We ran r²SCAN+D3(BJ) on CGa4I6O (R3m) (at 1 GPa) and found that its theoretical band gap is 1.72 eV. When beta-SrGeP₂O₈ is calculated with GGA-PBEsol, the theoretical band gap is 4.33 eV. When hexagonal CsRbNaAs (P6₃mc) (pressurized to 1 GPa) is calculated with HSE, the theoretical band gap is 0.90 eV. We ran GW (G0W0 from HSE06) on rhombohedral CGa₄Cl₆O (R3m) (pressurized to 1 GPa) and found that its theoretical band gap is 4.85 eV. We ran optPBE-vdW on rhombohedral KBiSTe (R3m) and found that its theoretical band gap is 1.37 eV. We ran r²SCAN on BaSrAgBi (F-43m) (+2% biaxial strain in the (111) plane) and found that its theoretical band gap is 0.22 eV. We ran GGA-PBEsol on rhombohedral GaAl₂B₂P₅ (R3m) and found that its theoretical band gap is 0.56 eV. We ran HISS on Mg2V2O7 (P-1) (-0.5% uniaxial strain along [010]) and found that its theoretical band gap is 5.36 eV. When monoclinic BaBiO3 (C2/m) is calculated with rSCAN, the theoretical band gap is 0.16 eV. When cubic V₆CrGe (Pm3̄) (uniaxially strained by -2.4% along [001]) is calculated with GGA-PBEsol, the theoretical band gap is 0.00 eV. We ran GGA-PBEsol on trigonal Mn₃NbZn₈ (P3m1) (pressurized to 5 GPa) and found that its theoretical band gap is 0.00 eV. When Sr2AlNbO6 (P4/mmm) (P4/mmm order with 33% unlike pairs) is calculated with HSE, the theoretical band gap is 1.88 eV. We ran HSE on triclinic Nb₃MoAl₄ (P1̄) and found that its theoretical band gap is 0.00 eV. We ran r²SCANh on Bi2WO6 (Aea2) (-1.5% biaxial strain in the (001) plane) and found that its theoretical band gap is 3.31 eV. Measurements on CuSiO3 (dehydrated dioptase, R-3) find a band gap of 3.52 eV (powder, 300 K, UV-VIS reflectance). When orthorhombic CuSiO₃ (Pmma) is calculated with PBE0 (remark: not the ground state), the theoretical band gap is 4.53 eV. When zinc blende Si₀.₅Sn₀.₅ ((111) plane strained biaxially by +1.5%) is calculated with evGW0@r²SCAN, the theoretical band gap is 0.76 eV.